1. Mn8TiV3 (space group No. 115): r2SCAN V/N 11.8 Å^3/atom
2. strontium titanate (space group No. 38): PET-OMat-S (machine-learned potential) V/N 12.4 Å^3/atom [experiment: SrTiO3 (Pm-3m): volume = 11.91 Å³/atom (diffraction)]